Computed values

r²SCAN gives Hf6Ga2Ge [P4/mmm] an average volume per atom of 22 Å³/atom.

As measured, C14H12Cl6Si2 (P-1) at ambient pressure has a volume of 13.78 Å³/atom (293 K, diffraction). PET-OMat-S+D3(BJ) (machine-learned potential) predicts that triclinic C₁₄H₁₂Cl₆Si₂ [P1̄, no. 2] (at 1 GPa) has an average volume per atom of 12 Å³/atom.

DFT-LDA predicts that rhombohedral In₂S₂Se [R3̄m, no. 166] has an average volume per atom of 22 Å³/atom.

Measurements on unstrained C4H5N3O2 (P1) find a volume of 9.69 Å³/atom (105 K, diffraction). HSE06+D3 gives triclinic C₄H₅N₃O₂ [P1, no. 1] (+1% uniaxial strain along [010]) an average volume per atom of 10 Å³/atom.

MACE-MPA-0 (machine-learned potential) gives orthorhombic ZrTaMo₆ [Amm2, no. 38] an average volume per atom of 17 Å³/atom.

MACE-MPA-0+D3(BJ) (machine-learned potential) gives SrCaSb4O8 [Cm] an average volume per atom of 18 Å³/atom.

PET-OMat-S (machine-learned potential) predicts that orthorhombic FeCo₂Ni₂Pt [Amm2, no. 38] (Amm2 order with 57% unlike pairs) has an average volume per atom of 12 Å³/atom.

GGA-PBEsol gives trigonal Ta₂VWN₄ [P3m1, no. 156] (-3.6% biaxial strain in the (0001) plane) an average volume per atom of 9 Å³/atom.

Stillinger-Weber (force field) predicts that tetragonal Hg₄SSe₂Te [P4̄m2, no. 115] has an average volume per atom of 29 Å³/atom.

r²SCAN predicts that ZrNb [Pmm2] has an average volume per atom of 20 Å³/atom.

PET-OMAD-S (machine-learned potential) gives RbNbS3 [Amm2] an average volume per atom of 24 Å³/atom.

r²SCAN predicts that orthorhombic CoNiSi₂ [Pmc2₁, no. 26] (+1% biaxial strain in the (001) plane) has an average volume per atom of 12 Å³/atom.

r²SCAN predicts that rhombohedral CdZn₃O₄ [R3̄m, no. 166] has an average volume per atom of 11 Å³/atom.

GFN1-xTB (tight binding) gives Mo3PtS7Te [Pm] (remark: doubtful: it relaxed to a cell whose proportions differ from the given one's by over 8%) an average volume per atom of 19 Å³/atom.

r²SCAN gives monoclinic ScBi₂SeS₃Cl [Cm, no. 8] an average volume per atom of 25 Å³/atom.

When Sb2SeTe2 (R-3m) is measured, the volume is 30.32 Å³/atom (302 K, diffraction). r2SCAN+D3(BJ) predicts that tetradymite-type Sb₂SeTe₂ has an average volume per atom of 31 Å³/atom.

PET-OMat-S (machine-learned potential) gives hexagonal Ta₂Nb₂MoP₅ [P6̄m2, no. 187] an average volume per atom of 16 Å³/atom.

r2SCAN+rVV10 gives MnAu [Pm-3m] (remark: doubtful: the cell's symmetry or starting geometry may have kept it from a lower structure) an average volume per atom of 16 Å³/atom.

HSE predicts that rhombohedral RaSnH₆ [R3̄, no. 148] has an average volume per atom of 14 Å³/atom.

GGA-PBEsol gives monoclinic NiMo₂Si₂ [C2/m, no. 12] an average volume per atom of 13 Å³/atom.

GGA-PBEsol predicts that tetragonal La₂RhCuB₂N₂ [P4̄m2, no. 115] has an average volume per atom of 13 Å³/atom.

rev-vdW-DF2 predicts that rhombohedral SnSi₃O₆ [R3, no. 146] (R3 order with 46% unlike pairs) has an average volume per atom of 13 Å³/atom.

GGA-PBEsol predicts that monoclinic ZrV₂O₆ [Cm, no. 8] (spins parallel) has an average volume per atom of 11 Å³/atom.

r²SCAN gives In5Ga2PSb6 [R3m] (-2% biaxial strain in the (0001) plane) an average volume per atom of 31 Å³/atom.

GGA-PBEsol predicts that tetragonal Hf₅RhRu₄ [P4/mmm, no. 123] has an average volume per atom of 16 Å³/atom.

r²SCAN predicts that orthorhombic NiAuIn [Imma, no. 74] has an average volume per atom of 18 Å³/atom.

MACE-MPA-0 (machine-learned potential) predicts that Mn3Si2Te6 [P-31c] (remark: not the ground state) has an average volume per atom of 28 Å³/atom.

TM gives tetragonal CoGaAl [P4₂/mmc, no. 131] (+1% uniaxial strain along [001]) an average volume per atom of 14 Å³/atom.

GGA-PBEsol gives monoclinic Ag₄SiCSe₆ [Pm, no. 6] an average volume per atom of 23 Å³/atom.

SevenNet-0 (machine-learned potential) predicts that tetragonal Nb₅W₄Co [P4/mmm, no. 123] (+3% biaxial strain in the (100) plane) (remark: not the ground state) has an average volume per atom of 17 Å³/atom.

In experiments on C36H32O4 (P-1) at ambient pressure, the volume is 9.75 Å³/atom (293 K, diffraction). r2SCAN+D3(BJ) predicts that C36H32O4 [P-1] (at 1 GPa) has an average volume per atom of 9 Å³/atom.

HSE gives Ta2NbMo6 [C2/m] an average volume per atom of 16 Å³/atom.